First-principles data

Q: What does r2SCAN-L give for the (101) face of Ga4Ta2Sc (I4/mmm, no. 139) (4.2-Å-thick slab) (remark: doubtful: it includes the strain energy of another functional's geometry)?
A: The surface energy is 1.45 J/m².

Task: estimate the optB88-vdW result for a neutral Sr-site vacancy (V_Sr) in CuAgSrGe2 (I-4m2, no. 119) (25-site supercell).
Answer: mean density of states in a window of roughly ±0.4 eV centred on EF 0.404 states/eV per atom

Q: What does LDA give for a sheet of Ge2SeTe (P21/m) (2 layers)?
A: The conduction band minimum below the vacuum level is 4.13 eV.

Q: What does HISS give for a Sn-for-Mg substitution (Sn_Mg) in AlB2-type MgB2 (P6/mmm, no. 191) (1 of 24 replaced)?
A: The mean density of states in a window of roughly ±0.4 eV centred on EF is 0.152 states/eV per atom.

Q: What does DD-PBE0 give for M-TaYO4 (C2/c, no. 15)?
A: The calculated largest Eg near the Fermi energy is 6.349 eV and the calculated electronic gap between occupied and empty levels is 6.349 eV.
Measurements on it find a band gap of 5.0 eV (transmittance).

Task: estimate the r2SCAN result for the (110) face of HfSc4Mg3 (P4/mmm, no. 123) (11.4-Å-thick slab).
Answer: surface energy 1.24 J/m²

Q: What does PBEsol give for Pb7Se6Te (C2/m, no. 12)?
A: The atomic volume is 29.1 Å^3/atom.

Q: What does LDA give for the (001) face of AlMo4S8 (I-4m2, no. 119) (4.8-Å-thick slab)?
A: The mean density of states in a window of roughly ±0.2 eV centred on EF is 0.409 states/eV per atom and the maximum local spin moment is 0.000 μ_B.

Q: What does MS-B86bl give for a (100) film of FeIr2Pt (about 8 Å thick, with Ru for the outermost Fe) (remark: doubtful)?
A: The mean density of states in a window of roughly ±0.2 eV centred on EF is 1.138 states/eV per atom, the spin polarization near the Fermi level is -10.82 % and the maximum local spin moment is 3.039 μ_B.

Q: What does r2SCAN give for a neutral Ti-site vacancy (V_Ti) (14-fold site) in Al6Ti7 (R-3m, no. 166) (52-site supercell)?
A: The max. displacement of host atoms is 0.588 Å.

Q: What does r2SCAN+rVV10 give for an In-for-Mo substitution (In_Mo) (site 2 of 2) in Mo2Zn3O9 (P21/m, no. 11) (1 of 4 replaced)?
A: The total spin magnetic moment of the cell is 3 μ_B and the maximum local spin moment is 0.822 μ_B.

Q: What does PBEsol give for a (110) slab of Sc3BC3 (approximately 12 Å thick, indexed in the unit cell of the ordered structure)?
A: The work function φ is 3.85 eV.

Q: What does PBEsol give for CoRhZr2 (Cmcm, no. 63)?
A: The formation energy per atom is -0.54 eV/atom.

Task: estimate the PBEsol result for MgSeO4 (I-4).
Answer: Hill-averaged shear modulus GH 6.67 GPa, E_VRH 16.96 GPa, elastic constant C11 27.05 GPa, elastic constant C12 -0.03 GPa and elastic constant C13 10.12 GPa

Task: estimate the HISS result for the (100) face of Ag2BaBSe4 (I-42m, no. 121) (10.2-Å-thick slab).
Answer: mean density of states in a window of roughly ±0.2 eV centred on EF 0.284 states/eV per atom

Task: estimate the HSE06+D3(BJ) result for VTe2 (P-6m2, no. 187).
Answer: mean density of states in a window of roughly ±0.4 eV centred on EF 0.277 states/eV per atom, spin polarization near the Fermi level 32.62 % and maximum local spin moment 1.640 μ_B

Q: What does r2SCAN give for Co7Rh4Ru3 (P3m1, no. 156) (remark: doubtful: it includes the strain energy of another functional's geometry)?
A: The formation energy per atom is 0.10 eV/atom.

Q: What does MS-B86bl give for CuBi3SiSe7 (P63, no. 173) (remark: doubtful: it includes the strain energy of another functional's geometry)?
A: The formation energy per atom is -0.25 eV/atom.

Task: estimate the PBEsol result for Si substituting for P (site 3 of 3) in Al3NP2 (P-4m2) (1 in 16) (remark: doubtful).
Answer: total spin magnetic moment of the cell 0.111 μ_B and maximum local spin moment 0.033 μ_B

Task: estimate the LDA result for the (10-10) face of BeCs4P2 (R-3m, no. 166) (8.6-Å-thick slab) (remark: doubtful: it includes the strain energy of another functional's geometry).
Answer: surface energy 0.35 J/m²

Task: estimate the PBEsol result for Mg8Co (P-62m, no. 189).
Answer: mean density of states in a window of roughly ±0.4 eV centred on EF 0.587 states/eV per atom

Task: estimate the HSE06 result for an In-for-Pd substitution (In_Pd) (next to 8 Pd and 3 Te) in GaPd8Te2 (P-1, no. 2) (1 of 24 replaced).
Answer: mean density of states in a window of roughly ±0.4 eV centred on EF 0.314 states/eV per atom

Task: estimate the TASK result for the (110) face of ZnRuZr2 (P4/mmm, no. 123) (9.2-Å-thick slab).
Answer: mean density of states in a window of roughly ±0.2 eV centred on EF 0.496 states/eV per atom

Task: estimate the HSE06 result for ZnCaSbH (R-3m, no. 166).
Answer: calculated minimum direct energy gap 2.182 eV

Q: What does HSE06 give for the (001) surface of ScAu3 (Pmmn) (5.0 Å film)?
A: The work function φ is 4.40 eV.

Q: What does PBEsol give for a neutral Ge-site vacancy (V_Ge) (9-fold site) in Rh6LaGe4 (P-6m2, no. 187) (relative to the pure elements, supercell of 33 atoms)?
A: The formation energy is 4.09 eV.

Task: estimate the r2SCAN+D3(BJ) result for La4As2SbBi (P2/m, no. 10).
Answer: mean density of states in a window of roughly ±0.4 eV centred on EF 0.130 states/eV per atom

Q: What does r2SCAN+rVV10 give for RuIr3 (P4/mmm)?
A: The mean density of states in a window of roughly ±0.4 eV centred on EF is 0.866 states/eV per atom.

Q: What does PBEsol give for the (11-20) face of CuYbSb (P63mc, no. 186) (8.9-Å-thick slab) (remark: 4f levels left out)?
A: The conduction band minimum below the vacuum level is 3.38 eV.

Task: estimate the HSE06 result for the (110) surface of Sc3AuAl2 (P4/mmm) (7.2 Å film) (remark: doubtful: it includes the strain energy of another functional's geometry).
Answer: surface energy 1.35 J/m²

Q: What does r2SCAN give for Mo3Zr9Hf3C13F2 (P1, no. 1) (dopants far apart) (remark: doubtful: the cell, or its vacuum, may be too small for this result)?
A: The pair binding energy (negative = bound) is -0.731 eV.

Q: What does PBEsol give for Ni7Co2Fe3 (C2, no. 5)?
A: The shortest interatomic distance is 2.440 Å.